Computed values

Formula, Space group, Case, experiment, Functional, Remark, Result
ordered MgTe0.5S0.5, I-42d, at T = 300 K, -, r2SCAN+rVV10, -, κ_L along a in a single 100 nm grain 3.9 W m⁻¹ K⁻¹; phonon thermal conductivity in the b direction inside one 100 nm grain 3.9 W m⁻¹ K⁻¹; intragranular κ_lat along the c axis (grain size 100 nm) 3.8 W m⁻¹ K⁻¹
Li6Si2O7, P-421m, electrons, -, r2SCAN with spin–orbit coupling, -, maximum PF/τ at 300 K 3.4 ×10¹⁰ W/(m K² s); maximum PF/τ at 600 K 9.1 ×10¹⁰ W/(m K² s); maximum PF/τ at 900 K 17 ×10¹⁰ W/(m K² s)
Nb2Ir2GaSb, I-42d, at 600 K, -, r2SCAN, -, heat-carrier mean free path (median) 43 nm; median velocity of the phonons responsible for heat conduction 2.5 km s⁻¹; thermal-conductivity-weighted median phonon lifetime 13 ps
RbCu3S2, C2/m, -, -, HSE06 with spin–orbit coupling, -, intrinsic Seebeck coefficient along the direction of highest electrical conductivity at 900 K 195 μV K⁻¹; intrinsic S at T = 900 K along the principal axis with the second-largest σ -907 μV K⁻¹; thermoelectric power of the undoped crystal along its least conducting principal axis at 900 K -796 μV K⁻¹
Bi3(Se2O5)(SeO3)3F, P21, -, -, HSE06, -, high-frequency relative permittivity 3.70; refractive index 1.92; birefringence Δn 0.055; optical reflectivity at photon energies below E_g 0.100; α_el 42.5 Å³ per formula unit
half-Heusler ScAuSn, -, at T = 300 K, "thermal conductivity = 11 W/(m K) (polycrystal, 295 K, less the electrons' part, flash diffusivity with Dulong-Petit heat capacity)", r2SCAN, -, lattice thermal conductivity (k_L) 11 W m⁻¹ K⁻¹; isotopically pure lattice thermal conductivity 11 W m⁻¹ K⁻¹; phonon thermal conductivity for a grain size of 100 nm 5.2 W m⁻¹ K⁻¹; phonon thermal diffusivity D_ph 6.1 mm²/s; C_V/V 1.76 MJ/(m³ K); anharmonic phonon linewidth as a percentage of phonon frequency (weighted by heat capacity) 0.66
BaRuIrO6, P312, -, -, r2SCAN, -, vibrational Helmholtz free energy at 50 K 65 meV per atom; vibrational Helmholtz free energy at 100 K 62 meV per atom; vibrational Helmholtz free energy at 200 K 51 meV per atom; vibrational Helmholtz free energy at 298 K 33 meV per atom; vibrational Helmholtz free energy at 600 K -59 meV per atom; vibrational Helmholtz free energy at 1000 K -237 meV per atom
scheelite-type PrAsO4, -, holes in the valence band, -, HSE06, -, "S (300 K, doping 1e+18 cm⁻³) 769 μV K⁻¹; S (300 K, doping 1e+19 cm⁻³) 570 μV K⁻¹; S (300 K, doping 1e+20 cm⁻³) 373 μV K⁻¹; S (300 K, doping 1e+21 cm⁻³) 184 μV K⁻¹"
4H-SnSe2, -, n-type conduction, -, HSE06 with spin–orbit coupling, -, "S (900 K, doping 1e+18 cm⁻³) -559 μV K⁻¹; S (900 K, doping 1e+19 cm⁻³) -401 μV K⁻¹; S (900 K, doping 1e+20 cm⁻³) -213 μV K⁻¹; S (900 K, doping 1e+21 cm⁻³) -81 μV K⁻¹"
MgRu6P4, P-6m2, -, -, r2SCAN, -, electron-phonon coupling parameter λ_ep 0.41; Σλ_ν/λ for the three lowest phonon branches (ν = 1–3) 40 %; superconducting transition temperature 0.36 K; T_c^aniso 0.37 K; critical temperature T_c estimated with McMillan's equation 0.44 K; Allen-Dynes superconducting critical temperature 0.45 K
MgSe2O5, Pbcn, holes in the valence band, -, r2SCAN with spin–orbit coupling, -, maximum PF/τ at 300 K 7.3 ×10¹⁰ W/(m K² s); maximum PF/τ at 600 K 17 ×10¹⁰ W/(m K² s); maximum PF/τ at 900 K 25 ×10¹⁰ W/(m K² s)
SrGe2O5, Cmce, at 600 K, -, r2SCAN, -, κ_L along a in a single 100 nm grain 2.5 W m⁻¹ K⁻¹; phonon thermal conductivity in the b direction inside one 100 nm grain 1.6 W m⁻¹ K⁻¹; intragranular κ_lat along the c axis (grain size 100 nm) 1.1 W m⁻¹ K⁻¹
AgAl5Te8, P-42m, at T = 300 K, -, r2SCAN+rVV10, -, median group velocity of heat-carrying phonons along the direction of lowest thermal conductivity 1.1 km s⁻¹; median lifetime of the phonons responsible for heat conduction along the hardest heat-flow direction 65 ps
ordered Ba0.5Ca0.5AgAs, P-3m1, at T = 300 K, -, r2SCAN+rVV10, -, lattice thermal conductivity (k_L) 2.0 W m⁻¹ K⁻¹; isotopically pure lattice thermal conductivity 2.0 W m⁻¹ K⁻¹; phonon thermal conductivity for a grain size of 100 nm 1.5 W m⁻¹ K⁻¹; phonon thermal diffusivity D_ph 1.2 mm²/s; C_V/V 1.65 MJ/(m³ K); anharmonic phonon linewidth as a percentage of phonon frequency (weighted by heat capacity) 2.8
KHoW2O8, C2/c, -, -, r2SCAN, -, rms atomic displacement of potassium per Cartesian direction at 0 K 0.060 angstrom; rms atomic displacement of holmium per Cartesian direction at 0 K 0.031 angstrom; rms atomic displacement of tungsten per Cartesian direction at 0 K 0.027 angstrom; rms atomic displacement of oxygen per Cartesian direction at 0 K 0.057 angstrom
orthorhombic PbBr2, -, n-type conduction, -, r2SCAN with spin–orbit coupling, -, maximum PF/τ at 300 K 12 ×10¹⁰ W/(m K² s); maximum PF/τ at 600 K 22 ×10¹⁰ W/(m K² s); maximum PF/τ at 900 K 30 ×10¹⁰ W/(m K² s)
chalcopyrite AgAlTe2, -, -, -, r2SCAN+rVV10, without LO-TO splitting, highest-frequency Γ mode without LO–TO splitting 318 cm^-1
Sc3TaO7, C2221, holes in the valence band, -, HSE06 with spin–orbit coupling, -, "S (900 K, doping 1e+18 cm⁻³) 783 μV K⁻¹; S (900 K, doping 1e+19 cm⁻³) 585 μV K⁻¹; S (900 K, doping 1e+20 cm⁻³) 387 μV K⁻¹; S (900 K, doping 1e+21 cm⁻³) 192 μV K⁻¹"
ordered LiTa0.5Nb0.5O3, R3, -, -, r2SCAN, -, dω_max/dP 3.1 cm-1/GPa; Grüneisen parameter of the highest-frequency mode 0.42; minimum mode Grüneisen parameter for frequencies at or above 50 cm-1 0.26; B_0 124 GPa
La2ZnTiO6, P21/c, electrons, -, HSE06 with spin–orbit coupling, -, "S (600 K, doping 1e+18 cm⁻³) -774 μV K⁻¹; S (600 K, doping 1e+19 cm⁻³) -576 μV K⁻¹; S (600 K, doping 1e+20 cm⁻³) -378 μV K⁻¹; S (600 K, doping 1e+21 cm⁻³) -187 μV K⁻¹"
MAX-phase V2GeC, -, -, -, r2SCAN, without LO-TO splitting, highest-frequency Γ mode without LO–TO splitting 665 cm^-1
BiSbTe3, P2/m, -, -, r2SCAN+rVV10 and r2SCAN, -, directionally averaged high-frequency permittivity 29.36
Mg2FeF6, P42/mnm, -, -, r2SCAN+U, -, highest phonon frequency ω_max 593 cm^-1; frequency of the highest longitudinal optical (LO) mode at the Γ point 593 cm^-1; first moment of the normalized phonon density of states 303 cm^-1; Debye temperature θ_D from the average phonon frequency 581 K; largest gap in the vibrational density of states (VDOS) 0 cm^-1; zero-point vibrational energy 56.3 meV per atom
MgCrF4, C2/c, at T = 300 K, -, r2SCAN+U, -, lattice thermal conductivity κ_L in the a direction 5.6 W m⁻¹ K⁻¹; κ_ph ∥ b 2.2 W m⁻¹ K⁻¹; lattice thermal conductivity along the c axis 5.7 W m⁻¹ K⁻¹